First-principles data

| Compound | Symmetry | Case | Functional | Result | experimental value |
|---|---|---|---|---|---|
| In2Sc2YN5 | Imm2, No. 44 | [100] axis strained uniaxially by -1% | PBE | hole conductivity effective mass (directional harmonic mean) 0.392 m_0; ΔE vs. the undeformed cell 1.269 meV/atom; uniaxial tensile stress (negative in compression) -3.057 GPa | - |
| Cd2MgSeTe2 | Cm, No. 8 | [010] axis strained uniaxially by +3% | RPBE | ΔE vs. the undeformed cell 3.483 meV/atom; uniaxial tensile stress (negative in compression) 1.079 GPa | - |
| rock-salt NaF | Fm-3m | -1% uniaxial strain along [110] | vdW-DF-cx | ΔE vs. the undeformed cell 0.283 meV/atom; uniaxial tensile stress (negative in compression) -0.717 GPa | - |
| beta-Si3N4 | P6_3/m, No. 176 | biaxially strained by +2.4% in the (0001) plane | HSE06@PBE | calculated band-gap energy 5.66 eV | unstrained Si3N4 (amorphous): band gap = 5.0 eV (approximate value) |
| SnBeAs2 | R3m, No. 160 | - | PBEsol | E_form -0.09 eV/atom | - |
| ordered Hf0.6Zr0.4N | R-3m, No. 166 | - | PBE | E_form -1.76 eV/atom | - |
| HfZrVN3 | P3m1 | - | PET-MAD-S 1.6 (machine-learned potential) | isotropic shear modulus μ (Hill approximation) 138.2 GPa; E_VRH 345.9 GPa; elastic stiffness constant C11 394.2 GPa; elastic stiffness constant C12 136.6 GPa; elastic stiffness constant C13 158.6 GPa; elastic stiffness constant C33 395.3 GPa | - |
| wurtzite AlAs | P6_3mc, No. 186 | biaxially strained by +3% in the (0001) plane | GFN1-xTB (tight binding) | mean atomic volume 22.7 Å3/atom | unstrained AlAs (F-43m): volume = 22.67 Å³/atom (diffraction) |